Simulation summary

Cr2S3Se (P3m1, no. 156), at p = 4 GPa by PET-MAD-S 1.6+D3(BJ) (machine-learned potential) => lowest optical phonon at the zone centre (negative if imaginary) 49.14 cm⁻¹
GaSbSSe2 (P3m1, no. 156) by LDA => density of states within about 0.2 eV of the Fermi level 0.073 states/eV per atom, elastic constant C11 45.26 GPa, elastic constant C12 89.05 GPa, elastic constant C13 19.65 GPa, elastic constant C33 52.14 GPa, elastic constant C44 6.94 GPa
Zn3Ge5 (R-3m, no. 166) by r2SCAN => formation energy 0.33 eV per atom
HgCdS2 (C2, no. 5), (010) in-plane biaxial strain of +1.2% by PBEsol => volume 22.2 Å³ per atom
Al2InN3 (I-4m2, no. 119), at p = 5 GPa by ωB97X => computed smallest direct gap 8.260 eV
Ni3CoLa4Ca2 (Cm, no. 8), (001) in-plane biaxial strain of +2% by r²SCAN+SOC => volume 27.0 Å³ per atom
Ga2O3 (R3m, no. 160) by r2SCAN => formation energy -2.00 eV per atom; vs observed: Ga2O3 (C2/m): formation enthalpy -1089 kJ/mol (298 K, Kubaschewski thermochemical tables)
HfSiC2 (Pmc21), -1.2% biaxial strain in the (001) plane by B3LYP => computed band gap 1.28 eV